Computed values

tetragonal ordered Al₀.₅In₀.₂₅Ga₀.₂₅ (space group P4/mmm, no. 123) by r²SCAN -> volume 18.9 Å³/atom
tetragonal BaPbCl₄ (space group P4/mmm, no. 123) by PBEsol -> volume 29.5 Å³/atom
Sc2S3 (space group C2/m) by PET-OMat-S (machine-learned potential) -> volume 21.5 Å³/atom
orthorhombic Ta₅Mo (space group Cmmm, no. 65) by r²SCAN -> volume 17.6 Å³/atom
tetragonal Sr₄PbSe₅ (space group I4/m, no. 87) by rev-vdW-DF2 -> volume 30.9 Å³/atom
hexagonal Li₅Ag (space group P6̄2m, no. 189) by MACE-MPA-0 (machine-learned potential) -> volume 18.0 Å³/atom
monoclinic SiO₂ (silicon dioxide) (space group C2, no. 5), -0.8% biaxial strain in the (010) plane by Tersoff (force field) -> volume 15.8 Å³/atom; vs experiment: unstrained SiO2 (P3221): volume = 12.55 Å³/atom (diffraction)
tetragonal NiPtAu₈ (space group P4/m, no. 83) by EAM (force field) -> volume 16.2 Å³/atom
rock salt cadmium sulphide, -1% uniaxial strain along [111] by MACE-MPA-0 (machine-learned potential) -> volume 20.8 Å³/atom; vs experiment: unstrained CdS (F-43m): volume = 24.81 Å³/atom (diffraction)
InSc2N3 (space group I-4m2) by PET-OMat-S (machine-learned potential) -> volume 15.1 Å³/atom
triclinic Au₂HgGeTeSSe₂ (space group P1, no. 1) by SG4 -> volume 24.8 Å³/atom
tetragonal Pb₂CaSbBr₂Cl (space group P4/mmm, no. 123) by LAK -> volume 35.8 Å³/atom
tetragonal CoRuAg (space group I4mm, no. 107) by r²SCAN -> volume 14.0 Å³/atom
Be2SSe (space group P-4m2), at 8 GPa by r²SCAN -> volume 14.6 Å³/atom
trigonal MgCdZnO₃ (space group P3m1, no. 156), +1.5% uniaxial strain along [1-100] by MACE-MPA-0 (machine-learned potential) -> volume 13.8 Å³/atom
orthorhombic WIn₂SbO₈ (space group Cmmm, no. 65) by MS1 -> volume 12.6 Å³/atom
RhCd2 (space group P4/mmm) by LDA -> volume 19.8 Å³/atom
orthorhombic CaPtPb₂O₆ (space group Cmmm, no. 65) by HSE06 -> volume 13.8 Å³/atom
orthorhombic SrZnInAl₂ (space group Imm2, no. 44) by HSE06 -> volume 22.8 Å³/atom
VNi6Bi (space group P4/mmm), -2% biaxial strain in the (001) plane by HSE06 -> volume 12.0 Å³/atom
AlInWO6 (space group P312), -1% biaxial strain in the (10-10) plane by PBEsol -> volume 10.4 Å³/atom
hexagonal ZrCu₂Al (space group P6₃/mmc, no. 194) by MACE-MPA-0 (machine-learned potential) -> volume 15.6 Å³/atom
rhombohedral MgCN₂ (magnesium cyanamide) (space group R3̄m, no. 166) by PET-OMAD-S (machine-learned potential) -> volume 10.8 Å³/atom
D022 niobium trialuminide by MACE-MPA-0 (machine-learned potential) -> volume 15.5 Å³/atom
orthorhombic La₂AuSi (space group Amm2, no. 38) by PBEsol -> volume 26.0 Å³/atom
Na3TeF (space group Pm-3m) by PBEsol -> volume 20.3 Å³/atom
Sr3Ti2HfO9 (space group P-3m1) by MACE-MPA-0 (machine-learned potential) -> volume 12.9 Å³/atom
ilmenite LN by PET-OMat-S (machine-learned potential) -> volume 11.6 Å³/atom; vs experiment: volume = 11.26 Å³/atom (diffraction)
triclinic MnAsSe₄ (space group P1̄, no. 2) by r2SCAN+rVV10 -> volume 22.2 Å³/atom
La2GdPb9 (space group P-3m1) by HISS -> volume 29.6 Å³/atom
orthorhombic TiMo₂ (space group Fmmm, no. 69) by PET-OMAD-S (machine-learned potential) -> volume 15.4 Å³/atom
rhombohedral CdAlSbSe (space group R3m, no. 160) by LDA -> volume 27.5 Å³/atom